With PBEsol, we obtain for PtIn2 (space group Fm-3m) a mean atomic volume of 21.8 Å^3/atom. In experiments on PtIn2 (Fm-3m), the volume is 21.37 Å³/atom (diffraction).